Simulation summary

1. monoclinic In3TeSeS (Cm), at 3 GPa: r²SCAN+D3(BJ) a 19.89 Å, b lattice parameter 3.988 Å, unit-cell parameter c 9.483 Å, crystal density 5.719 g/cm3, ⟨d_NN⟩ 2.600 Å, shortest In nearest-neighbour distance 2.499 Å
2. HfTiMo2 (P2/m), at 4.5 GPa: PBEsol a 2.851 Å, b lattice parameter 4.315 Å, unit-cell parameter c 5.318 Å, crystal density 10.73 g/cm3, ⟨d_NN⟩ 2.670 Å, shortest Hf nearest-neighbour distance 2.709 Å
3. SrHfBi2Sb4 (P4/mmm), +2% biaxial strain in the (001) plane: PBEsol a 5.280 Å, unit-cell parameter c 7.889 Å, crystal density 8.842 g/cm3, ⟨d_NN⟩ 3.230 Å, shortest Sr nearest-neighbour distance 3.443 Å, maximum distance from Sr to its first-shell neighbors 3.945 Å
4. monoclinic ZrMo5N6 (C2/m): PBEsol a 14.85 Å, b lattice parameter 2.874 Å, unit-cell parameter c 5.684 Å, crystal density 8.966 g/cm3, ⟨d_NN⟩ 2.148 Å, lattice parameter β (conventional cell) 90.07 degrees
5. orthorhombic ordered PtGe0.5Si0.5 (Pmma): PBE a 4.973 Å, b lattice parameter 4.979 Å, unit-cell parameter c 5.051 Å, crystal density 13.04 g/cm3, ⟨d_NN⟩ 2.501 Å, shortest Ge nearest-neighbour distance 2.497 Å
6. MoReS2Te2 (P3m1): PBE+D3(BJ) a 3.282 Å, unit-cell parameter c 25.97 Å, crystal density 8.245 g/cm3, ⟨d_NN⟩ 2.531 Å, shortest Mo nearest-neighbour distance 2.430 Å, maximum distance from Mo to its first-shell neighbors 2.689 Å
7. alpha-AlF3: PBE a 5.052 Å, unit-cell parameter c 12.61 Å, crystal density 3.001 g/cm3, ⟨d_NN⟩ 1.822 Å, shortest Al nearest-neighbour distance 1.822 Å, maximum distance from Al to its first-shell neighbors 1.822 Å; vs lab value: a = 4.92, c = 12.48 Å (D0_14), density = 3.1 g/cm³ (trigonal)
8. cubic CsPbF3: PBEsol a 4.804 Å, crystal density 5.947 g/cm3, ⟨d_NN⟩ 2.601 Å, shortest Pb nearest-neighbour distance 2.402 Å, maximum distance from Pb to its first-shell neighbors 2.402 Å; vs lab value: a = 4.8 Å (diffraction), density = 6 g/cm³
9. tetragonal ThPb (I41/amd): r2SCAN a 4.684 Å, unit-cell parameter c 11.22 Å, crystal density 11.85 g/cm3, ⟨d_NN⟩ 3.312 Å, shortest interatomic distance involving Pb 3.312 Å; vs lab value: a = 4.545, c = 11.288 Å (diffraction), density = 12.51 g/cm³ (tetragonal, related to α-ThSi2, X-ray density, X-ray powder diffraction)
10. orthorhombic Nb3FeCo3B7 (Cmcm): PBE a 3.211 Å, b lattice parameter 18.36 Å, unit-cell parameter c 8.880 Å
11. monoclinic CuCrV2O8 (C2/m): PBE+U a 9.928 Å, b lattice parameter 9.067 Å, unit-cell parameter c 6.910 Å, lattice parameter β (conventional cell) 107.1 degrees
12. trigonal ordered CdS0.5Se0.5 (P3m1): PBE a 4.292 Å, unit-cell parameter c 28.01 Å, crystal density 4.992 g/cm3, ⟨d_NN⟩ 2.604 Å
13. cubic Mg4Mn6O13 (I-43m): PBE+U a 8.725 Å
14. hexagonal Hf2S (P63/mmc), +1.5% biaxial strain in the (11-20) plane: PBE a 3.410 Å, unit-cell parameter c 11.97 Å, crystal density 10.87 g/cm3, ⟨d_NN⟩ 2.647 Å, shortest Hf nearest-neighbour distance 2.647 Å, maximum distance from Hf to its first-shell neighbors 2.660 Å; vs lab value: unstrained Hf2S (P63/mmc): density = 11 g/cm³ (x-ray); unstrained Hf2S (anti-2Ha-NbS2 type, P63/mmc): a = 3.37, c = 11.79 Å
15. monoclinic ordered Cs0.2Rb0.8 (C2/m): LDA a 22.46 Å, b lattice parameter 7.691 Å, unit-cell parameter c 4.716 Å, crystal density 1.949 g/cm3, ⟨d_NN⟩ 4.636 Å, lattice parameter β (conventional cell) 96.90 degrees
16. rhombohedral RbLuO2 (R-3m): PBE a 3.444 Å, unit-cell parameter c 19.63 Å, crystal density 7.223 g/cm3, ⟨d_NN⟩ 2.448 Å; vs lab value: a = 3.4, c = 19.1 Å (α-NaFeO2 type), density = 7.6 g/cm³